First-principles data

At the rMS-RPBEl level, Fe2NbZr (#123) shows a volume per atom of 15.2 Å³ per atom. According to WC, CuBS2 (I-42d) (+0.75% biaxial strain in the (100) plane) has a volume per atom of 14.0 Å³ per atom. According to HSE, CGe3 (#44) has a volume per atom of 17.1 Å³ per atom. When InLaO3 (Pnma) is measured, the volume is 13.97 Å³/atom (295 K, diffraction). At the GGA-PBEsol level, InLaO3 (#11) shows a volume per atom of 16.1 Å³ per atom. In the lab, unstrained Ga2S3 (Cc) shows a volume of 21.34 Å³/atom (294 K, diffraction). According to r²SCAN, hexagonal Ga2S3 (-1% biaxial strain in the (0001) plane) has a volume per atom of 21.6 Å³ per atom. At the DFT-LDA level, IrPtW2 (#123) shows a volume per atom of 14.6 Å³ per atom. According to HSE, BaCdEu4 (#123) (remark: doubtful: it relaxed to a cell whose proportions differ from the given one's by over 8%) has a volume per atom of 47.4 Å³ per atom. According to r²SCAN, Hf3P4Rh4Ti (#215) has a volume per atom of 17.0 Å³ per atom. At the r2SCAN+rVV10 level, Mg2MoSe8W (#5) shows a volume per atom of 24.7 Å³ per atom. According to PET-OMat-S (machine-learned potential), Cr3Ta4 (#191) (+1.2% uniaxial strain along [0001]) has a volume per atom of 15.6 Å³ per atom. At the HISS level, InScZr (#107) shows a volume per atom of 22.9 Å³ per atom. According to GGA-PBEsol, GaSi2Y2 (#12) has a volume per atom of 19.8 Å³ per atom. At the HSE06+D3(BJ) level, ClSeV (#11) (remark: doubtful: the cell isn't fully relaxed) shows a volume per atom of 20.2 Å³ per atom. At the r2SCAN+SOC level, C4NbTa5 (#83) (at 6 GPa) shows a volume per atom of 11.8 Å³ per atom. At the PET-OMat-S+D3(BJ) (machine-learned potential) level, BeZn3Se4 (I-42m) shows a volume per atom of 21.0 Å³ per atom. At the DFT-LDA level, CaAl2C2 (P-3m1) shows a volume per atom of 12.5 Å³ per atom. At the PET-OMat-S (machine-learned potential) level, Cd2Ir3Zr2 (#166) (+1.2% uniaxial strain along [1-100]) shows a volume per atom of 19.4 Å³ per atom. According to GGA-PBEsol, AgCuNb4 (#99) has a volume per atom of 16.5 Å³ per atom. According to r²SCAN, CdHgTe2 (#115) has a volume per atom of 35.4 Å³ per atom. At the MACE-MPA-0 (machine-learned potential) level, NbRu3 (#25) shows a volume per atom of 14.9 Å³ per atom. At the GGA-PBEsol level, Al2CO (#166) (+3% biaxial strain in the (11-20) plane) shows a volume per atom of 10.4 Å³ per atom. According to r²SCAN, Ba2CaNbO6 (C2/m) (-3% uniaxial strain along [100]) has a volume per atom of 15.2 Å³ per atom. According to DFT-LDA, Ag2CdSe4 (#88) has a volume per atom of 21.7 Å³ per atom. According to r²SCAN, TaCuSn (P63/mmc) has a volume per atom of 16.8 Å³ per atom.